triclinic CaGe2O5, Hf substituting for Ca, sublattice concentration 1/4 / r2SCAN+SOC (remark: doubtful: it includes the strain energy of another functional's geometry) / substitution energy E_sub: 1.70 eV
SrCo2Ga2 intermetallic in No. 139 / mBEEF (remark: doubtful: it includes the strain energy of another functional's geometry) / ΔH_f: -0.21 eV per atom
strontium nickel antimonide (Sr3Ni4Sb4) in No. 121, neutral Ni-on-Sb antisite defect, supercell of 33 atoms / DFT-PBEsol / D(E) averaged from about 0.4 eV below to about 0.4 eV above E_F: 0.805 states/eV per atom
barium magnesium fluoride (BaMgF4) in No. 63 / DFT-PBEsol / cell volume per atom: 14.2 Å³ per atom [experiment: BaMgF4 (Cmc21): volume 14.44 Å³/atom (100 K, diffraction)]
SrNiSi in P213, (110) surface, 8.8 Å film / DFT (r2SCAN) / D(E) averaged from about 0.2 eV below to about 0.2 eV above E_F: 0.444 states/eV per atom
magnesium cadmium sulfide (Mg2CdS3) in No. 43 / DFT-PBEsol / cell volume per atom: 23.2 Å³ per atom
PuSb in Fm-3m / optPBE-vdW / magnetization M: 2.51 μ_B/atom [experiment: saturation moment per atom 0.34 μB (single crystal, 5 K, SQUID magnetization)]
indium gallium aluminum nitride (InGaAl3N5) in No. 8, C substituting for N (next to 2 Al, 1 Ga and 1 In), sublattice concentration 1/15 / HISS / calculated largest eigenvalue gap in the neighborhood of the Fermi level: 1.994 eV / total spin magnetic moment of the cell: 1 μB / maximum local spin moment: 0.429 μB